Task: estimate the r²SCAN+rVV10 result for the (111) surface of Tl5Hg2Te5 in C2/m.
Answer: work function Φ 4.52 eV

Task: estimate the perturbation theory (r²SCAN) result for defect chalcopyrite HgGa2Te4.
Answer: ε∞ (AMSET input) 10.0

Task: estimate the Boltzmann equation in r²SCAN result for Na3GeTe3 in #14.
Answer: mean relative spectral width of the phonon modes at 300 K from Boltzmann transport theory at the r²SCAN level 15.83 %

Task: estimate the Boltzmann equation in r²SCAN, with Ca's mass set to 87.6 result for CaTi2O5 in Pmmn (temperature: 300, mass of: Ca, mass: 87.6).
Answer: relative coherence contribution to the lattice thermal conductivity at 300 K (BTE, r2SCAN, one element's mass changed) 7.81 %, four-phonon contribution to the total scattering rate of heat-carrying phonons at 300 K with one element's mass modified (BTE, r2SCAN) 6.5 %, mean free path Λ50 at which the normalized cumulative κ_lat reaches 0.5 (r²SCAN BTE, one element's mass modified, T = 300 K) 12.6 nm, lattice thermal conductivity along the a axis at 300 K from the Boltzmann transport equation in r2SCAN with the atomic mass of one element changed 7.12 W/m-K, r2SCAN lattice thermal conductivity κ_lat in the b direction at 300 K from the Boltzmann transport equation with one element's mass altered 4.00 W/m-K and κL along c at 300 K (r2SCAN BTE, mass of one atomic species changed) 3.79 W/m-K

Task: estimate the r²SCAN result for TiV2O4 in C2/m.
Answer: elastic shear modulus 91 GPa and elastic modulus 231 GPa

Q: What does Boltzmann equation in r²SCAN give for CaAl9HfO15(BO3) in #176?
A: The wave-like tunneling fraction of the lattice thermal conductivity at 300 K from the Boltzmann transport equation with r2SCAN is 19.30 %, the κph anisotropy ratio (max/min, 300 K, r2SCAN-BTE) is 1.91, the κ_lat along the lowest-conductivity axis (T = 300 K, BTE, r²SCAN) is 4.13 W/m-K, the mean relative phonon linewidth at 300 K (r2SCAN) is 1.3 % and the κl,avg at T = 300 K (r²SCAN) is 5.38 W/m-K.

Task: estimate the Boltzmann equation in r²SCAN+rVV10, with Ge's mass set to 28.1 result for Cu2HgGeTe2Se2 in C2 (temperature: 300, mass of: Ge, mass: 28.1) (remark: without scattering by electrons).
Answer: r2SCAN lattice thermal conductivity κ_lat in the b direction at 300 K from the Boltzmann transport equation with one element's mass altered 1.97 W/m-K and κL along c at 300 K (r2SCAN BTE, mass of one atomic species changed) 1.90 W/m-K

Q: What does r²SCANh give for BaW3O10 in P21/c?
A: The formation energy is -2.51 eV per atom.

Q: What does r²SCAN give for Fe2MnSi in #216?
A: The density is 6.83 g/cc, the energy above the convex hull of competing phases is 78 meV per atom, the cohesion energy is 4.49 eV per atom and the electronic density of states at the Fermi level N(EF) is 0.67 per eV per atom.

Task: estimate the r²SCAN+rVV10 result for TlSn2Te3 in P-3m1.
Answer: density 7.10 g/cc, energy above the convex hull of competing phases 6 meV per atom, cohesion energy 3.10 eV per atom and electronic density of states at the Fermi level N(EF) 0.50 per eV per atom

Task: estimate the r²SCAN result for BaAg2GeS4 in #152.
Answer: average volume per atom 24.6 Å^3/atom
In experiments on BaAg2GeS4 (I-42m), the volume is 23.36 Å³/atom (diffraction).

Task: estimate the r²SCAN+rVV10 result for CaCuN in #131.
Answer: incompressibility 106 GPa